First-principles data

Cs2RbFeF6 in Fm-3m, no. 225, (110) face, 9.7 Å thick by r2SCAN meta-GGA -> computed VBM–CBM gap 2.31 eV
AgZn4 in C2/m, (001) surface, 11.0 Å film by GGA-PBEsol -> computed VBM–CBM gap 0.00 eV
PdGa3, (100) film, about 8 Å thick by HSE06 hybrid DFT -> computed VBM–CBM gap 0.00 eV
RhPt5Pd4 in P4/mmm by N12 -> computed VBM–CBM gap 0.00 eV
ZrNi2Si in P63/mmc, (10-10) surface, 3.4 Å film by r2SCAN meta-GGA -> computed VBM–CBM gap 0.00 eV
La6Co2Pd in P-31m, no. 162, (11-20) face, 13.9 Å thick by r2SCAN+rVV10 -> computed VBM–CBM gap 0.00 eV
CoNiAs in F-43m, no. 216, (110) face, 3.8 Å thick by PBEsol+DMFT -> computed VBM–CBM gap 0.00 eV
RbTlAu2I4 in I222, no. 23 by DFT-LDA -> computed VBM–CBM gap 2.36 eV
Hf2SSe3 in Pmn2_1, no. 31, isolated sheet, number of layers: 3 by HISS -> computed VBM–CBM gap 1.53 eV; vs observed: bulk Hf2SSe3 (alloy, P-3m1): band gap 1.35 eV (300 K, optical absorption edge)
LaSe2 in Immm, (100) surface, 4.3 Å film by TASK -> computed VBM–CBM gap 2.41 eV; vs observed: LaSe2 (P21/c): band gap 1.06 eV (film, optical transmission)
Zn2In4SeS7 in Pm, no. 6 by rev-vdW-DF2 -> computed VBM–CBM gap 0.33 eV
MgZn2O3, (10-10) film, about 10 Å thick ({211} on the underlying cubic axes), with Sn for the outermost Zn by r2SCAN meta-GGA -> computed VBM–CBM gap 1.33 eV
BaV2F6 in P-31m, no. 162 by r2SCAN meta-GGA (remark: not the ground state) -> computed VBM–CBM gap 1.50 eV
Hg3STe2 in I-4m2, no. 119, (100) face, 8.9 Å thick by N12-SX -> computed VBM–CBM gap 1.04 eV
H4NI in P4/nmm, no. 129 by HISS -> computed VBM–CBM gap 5.24 eV
CaIrP, (100) surface slab, around 8 Å in thickness, indices relative to the ordered structure's axes, outermost Ca exchanged for Sr by HISS -> computed VBM–CBM gap 0.00 eV
GaAlBAs3 in Imm2 by HISS -> computed VBM–CBM gap 1.72 eV
RuAl8 in I4/mmm, no. 139 by HSE12s -> computed VBM–CBM gap 0.00 eV
NiCu3 in P-6m2, no. 187 by r2SCAN meta-GGA -> computed VBM–CBM gap 0.00 eV; vs observed: Cu0.75Ni0.25 (alloy, Fm-3m): band gap 0 eV (metallic, no gap)
Ti6GaN, (11-20) surface slab, around 12 Å in thickness, indices relative to the ordered structure's axes, outermost Ti exchanged for Zr by r2SCAN meta-GGA -> computed VBM–CBM gap 0.00 eV
YRhAl4Ge2 in R-3m, (11-20) surface, 10.2 Å film by HSEsol -> computed VBM–CBM gap 0.00 eV
Cd4ZnHgS6 in Cm, no. 8 by r2SCAN meta-GGA -> computed VBM–CBM gap 1.27 eV
Hg5SeTe4 in I-4 by HSE12s -> computed VBM–CBM gap 0.00 eV
Ga5P2Sb3 in Imm2, (100) surface, 4.1 Å film by HSE06 hybrid DFT -> computed VBM–CBM gap 1.97 eV; vs observed: GaP0.40Sb0.60 (alloy, zinc blende, F-43m): band gap 1.04 eV (film, 300 K, spectroscopic ellipsometry)